{"formula": "tetragonal CoPd", "sg": "P4/mmm", "xc": "DFT (PBEsol)", "volume [Å³ per atom]": 12.8}
{"formula": "luzonite-type Ga0.75Al0.25As", "case": "external pressure of 4 GPa", "xc": "DFT (r2SCAN)", "volume [Å³ per atom]": 21.7}
{"formula": "trigonal RhCuAl", "sg": "P3m1", "case": "external pressure of 9 GPa", "xc": "PET-OMat-S (machine-learned potential)", "volume [Å³ per atom]": 13.0}
{"formula": "rhombohedral Fe2Co3Ni3", "sg": "R-3m", "xc": "SevenNet-0 (machine-learned potential)", "volume [Å³ per atom]": 10.9}
{"formula": "tetragonal Ca2BiNbO6", "sg": "P4/mmm", "xc": "DFT (PBE)", "volume [Å³ per atom]": 15.2}
{"formula": "trigonal ZrMoCN", "sg": "P3m1", "xc": "DFT (r2SCAN)", "volume [Å³ per atom]": 11.7}
{"formula": "orthorhombic In2GaSb2As", "sg": "Imm2", "xc": "DFT (PBEsol)", "volume [Å³ per atom]": 30.3}
{"formula": "tetragonal SrCuNiAs2", "sg": "I-4m2", "case": "biaxial ε∥ = +0.75%, (110) plane", "xc": "DFT (PBE)", "volume [Å³ per atom]": 19.1}
{"formula": "rhombohedral ordered GaP0.6As0.4", "sg": "R3m", "case": "biaxial ε∥ = -1.5%, (0001) plane", "xc": "GFN1-xTB (tight binding)", "volume [Å³ per atom]": 22.5}
{"formula": "rhombohedral ordered In0.5Ga0.5Se", "sg": "R3m", "case": "+4.5% axial strain in the [1-100] direction", "xc": "DFT-LDA", "volume [Å³ per atom]": 26.3}
{"formula": "SrSnSe3", "sg": "P63mc", "xc": "DFT (r2SCAN)", "volume [Å³ per atom]": 29.8}
{"formula": "ZrMo2N3", "sg": "P6322", "case": "-1.2% biaxial strain in the (11-20) plane", "xc": "PET-OMat-S (machine-learned potential)", "volume [Å³ per atom]": 10.7}
{"formula": "rhombohedral SrTi2B2O7", "sg": "R32", "xc": "DFT (PBEsol)", "volume [Å³ per atom]": 15.6}
{"formula": "cubic perovskite LaAlO3", "xc": "RPBE+D3", "volume [Å³ per atom]": 11.1, "lab value": "volume 11.08 Å³/atom (diffraction)"}
{"formula": "LaY3O6", "sg": "Cm", "case": "+0.8% uniaxial strain along [001]", "xc": "DFT (PBEsol)", "volume [Å³ per atom]": 14.0}
{"formula": "NbMo2TaS8", "sg": "P-6m2", "case": "at 2 GPa", "xc": "GFN1-xTB (tight binding)", "volume [Å³ per atom]": 16.6}